When rhombohedral GeSi$_{2}$N$_{4}$ (R3m, no. 160) is calculated with DFT-LDA, the lattice constant a is 5.551 Å, the lattice constant c is 13.67 Å, the density is 5.048 g/cm³, the mean distance to the nearest neighbour is 1.836 Å and the mean distance from Ge to its 4 nearest neighbours is 1.893 Å.
When a Mn dopant on a Li site (MnLi) in orthorhombic Li$_{2}$CsCl$_{3}$ (Cmcm, no. 63) (sublattice concentration 1/8) is calculated with DFT (PBEsol), the lattice constant a is 9.471 Å, the lattice constant b is 11.86 Å, the lattice constant c is 5.723 Å, the mean distance from the doped site to its 4 nearest neighbours is 2.520 Å and the change in volume per atom is 2.437 %.
When Cu substituting for Ni (next to 6 Al and 7 Ni) in Ni5Al3 (Cmmm) (under -2% of biaxial strain in the (001) plane ({110} on the underlying tetragonal axes), 20% Cu) is calculated with DFT (PBEsol), the lattice constant a is 6.449 Å, the lattice constant b is 7.241 Å, the lattice constant c is 3.843 Å, the mean distance from the doped site to its 13 nearest neighbours is 2.560 Å and the change in volume per atom is 1.280 %.
We ran DFT (PBEsol) on orthorhombic Ag$_{3}$Sb (Pmmn, no. 59) and found that its lattice constant a is 4.813 Å, its lattice constant b is 5.902 Å, its lattice constant c is 5.246 Å, its density is 9.926 g/cm³, its mean distance to the nearest neighbour is 2.917 Å and its shortest distance between two atoms is 2.903 Å. Experimentally, it has a = 4.85, b = 5.99, c = 5.24 Å (diffraction, on the paper's own axes). Experimentally, Ag3Sb (dyscrasite, Pmm2) has a density of 9.74 g/cm³.